First-principles data

[r2SCAN] ZnAu intermetallic in #123, on the lattice of TaAu: bulk modulus K = 73 GPa; vs experimental value: ZnAu (Pm-3m): bulk modulus 122 GPa (neutron scattering in a pressure cell)
[PBEsol] TiFeCoGe (titanium iron cobalt germanide) in #216, on the lattice of CrFeCoGe: bulk modulus K = 281 GPa
[PET-OMat-S (machine-learned potential)] Ag2HfSe3 in C2/m: bulk modulus K = 31 GPa
[AM05] Rb2O in Fm-3m, on the lattice of K2O: bulk modulus K = 50 GPa
[MACE-MPA-0 (machine-learned potential)] CoPt12Li3 intermetallic in #123: bulk modulus K = 187 GPa
[rVV10] Mo2Ta2S5Te3 in #156: bulk modulus K = 50 GPa
[MACE-MPA-0 (machine-learned potential)] Fe5RhNi2 intermetallic in #139: bulk modulus K = 158 GPa
[Stillinger-Weber (force field)] Cd3Zn2S5 (cadmium zinc sulfide) in #119: bulk modulus K = 71 GPa
[PBEsol] SiSn in P63mc: bulk modulus K = 62 GPa
[HSE06] TaAg3 intermetallic in #225: bulk modulus K = 145 GPa
[PET-OMAD-S (machine-learned potential)] MgPb3S4 (magnesium lead sulfide) in #166: bulk modulus K = 58 GPa
[PBEsol] Sc3SnN2 in P63/mmc: bulk modulus K = 138 GPa
[SevenNet-l3i5 (machine-learned potential)] CrCo2PtN (chromium cobalt platinum nitride) in #123: bulk modulus K = 251 GPa
[r2SCAN] Ba2VO4 (barium vanadium oxide) in #139: bulk modulus K = 98 GPa
[r2SCAN] Cs2NiF4 (cesium nickel fluoride) in #139: bulk modulus K = 39 GPa
[GFN1-xTB (tight binding)] RhCu11 intermetallic in #12: bulk modulus K = 80 GPa
[PBEsol] WCrPt2 intermetallic in #65 (remark: not the ground state): bulk modulus K = 276 GPa
[SevenNet-0 (machine-learned potential)] Fe2Co7Pt3 in Cm: bulk modulus K = 201 GPa
[HSE06] CoRhNi4Zn2C2 in I4/mmm: bulk modulus K = 222 GPa
[PBEsol] KLiZnTe2 (potassium lithium zinc telluride) in #119: bulk modulus K = 24 GPa
[PBEsol] TiNiCo2 in P4/mmm, on the lattice of TiRhCo2: bulk modulus K = 159 GPa
[MACE-MPA-0+D3(BJ) (machine-learned potential)] CaY2O4 (calcium yttrium oxide) in #227: bulk modulus K = 112 GPa
[r2SCAN] Hf2C (hafnium carbide) in #164: bulk modulus K = 148 GPa
[r2SCAN] LiAgPb2S3 (lithium silver lead sulfide) in #8: bulk modulus K = 29 GPa
[PBEsol] LiNbRuGe (lithium niobium ruthenium germanide) in #216, on the lattice of LiNbRuSi: bulk modulus K = 212 GPa
[r2SCAN] Fe2GaC (iron gallium carbide) in #194 (remark: not the ground state): bulk modulus K = 184 GPa
[HSE06] Fe4CoRh intermetallic in #216: bulk modulus K = 156 GPa
[PET-OMAD-S (machine-learned potential)] Tl2PdSe2 (thallium palladium selenide) in #71: bulk modulus K = 35 GPa
[MACE-MPA-0 (machine-learned potential)] Zn2CuGaSe4 in Amm2: bulk modulus K = 52 GPa
[r2SCAN] Ac2SeTeH2 in #164: bulk modulus K = 63 GPa
[rev-vdW-DF2] RuSe2 in P63/mmc: bulk modulus K = 50 GPa
[PET-OMat-S (machine-learned potential)] Pd5Au intermetallic in #123: bulk modulus K = 157 GPa